Within DFT (PBE), a (001) slab of Al2 Co1 (No. 10) (film thickness 19.0 Å) is found to have an average distance from each atom to its closest neighbor of 2.492 Å, a film thickness (nucleus to nucleus) of 17.50 Å and a shortest interatomic distance d_min of 2.454 Å. LiCaMg2 (P4/mmm) was studied in PET-MAD-S 1.6 (machine-learned potential), where its lowest ω_opt(Γ) (< 0 if imaginary) equals 142.9 cm⁻¹. Within DFT-LDA, a (11-20) slab of ordered Ga0.5Al0.5N (No. 166) (film thickness 7.4 Å) (remark: doubtful: it includes the strain energy of another functional's geometry) is found to have a specific surface energy of 2.75 J m⁻². Within DFT (PBE), the (110) surface of HfTi3 (P4/mmm) (10.6 Å film) is found to have a specific surface energy of 1.54 J m⁻². A (010) slab of Ge1 Ni2 Si1 Ti2 (No. 11) (film thickness 5.5 Å) was studied in MACE-MPA-0 (machine-learned potential), where its specific surface energy equals 2.21 J m⁻². Within DFT (PBE), a neutral N vacancy (site 2 of 2) in Hf4AlN3 (P63/mmc) (48-atom cell) is found to have a mean outward relaxation of the nearest neighbours around the defect of 0.030 Å and a maximum change in position of a host atom of 0.049 Å. Within r2SCAN meta-GGA, BaO2 (Pnma) is found to have a calculated largest energy gap near the Fermi level of 4.018 eV and a calculated energy of the lowest unoccupied state relative to the highest occupied state of 4.018 eV. ordered Sn0.375Si0.125Ge0.5 (No. 42) was studied in r2SCAN meta-GGA, where its average volume per atom equals 26.8 Å³/atom. Ag1 Bi1 Cl1 P1 (No. 160) was studied in rev-vdW-DF2, where its average volume per atom equals 23.5 Å³/atom. The (0001) surface of 4H-Ge (P63/mmc) (19.7 Å film, hydrogen-capped) was studied in PBEsol+D3(BJ)+SOC, where its calculated bandgap energy equals 0.00 eV. Within PET-OMat-S (machine-learned potential), CrFe2 (Fmmm) (remark: not the ground state) is found to have a bulk modulus B of 153 GPa. Within PET-OMat-S (machine-learned potential), Si-site Ga in ordered Ge1.5Si1.5N4 (No. 146) (substitution level 1/6) is found to have a substitutional energy of 2.39 eV. Within DFT (PBEsol), Ir4 Sc1 Sm1 (No. 216) (remark: doubtful: the average over energy may be far from the value at the Fermi level itself, and can even change the other way) is found to have an average DOS within approximately ±0.4 eV of the Fermi level of 1.676 states/eV per atom and a spin polarization P close to the Fermi level of 61.85 %. Within HSE06 hybrid DFT, a (10-10) slab of F6 Na2 Th1 (No. 189) (film thickness 5.2 Å) is found to have a VBM depth below vacuum of 9.08 eV. Experimentally, WS2 (R3m) has an ionisation energy of 5.74 eV (film, 1 layer). Within r2SCAN meta-GGA, a two-dimensional structure of 2H-WS2 (5L) is found to have a VBM depth below vacuum of 5.31 eV. Within DFT (PBEsol), N5 Ta4 (No. 87) is found to have an average volume per atom of 11.0 Å³/atom.